DFT results

## CaZn₂As₂ (P3̄m1, no. 164)
DFT-PBE results
remark: without LO-TO splitting
highest Γ-point phonon frequency: 218 1/cm

## ilmenite-type LN (R3̄, no. 148), P = 4 GPa
PET-OMAD-S (machine-learned potential) results
remark: without LO-TO splitting
highest Γ-point phonon frequency: 766 1/cm
experiment: LiNbO3 (R-3) at ambient pressure: highest zone-centre phonon = 738 cm⁻¹ (powder, Raman scattering)

## GeSn5N8 (I-4)
PET-OMat-S (machine-learned potential) results
remark: without LO-TO splitting
highest Γ-point phonon frequency: 721 1/cm

## CaPbTi2O6 (P4mm), at 10 GPa
DFT-PBE results
remark: without LO-TO splitting
highest Γ-point phonon frequency: 830 1/cm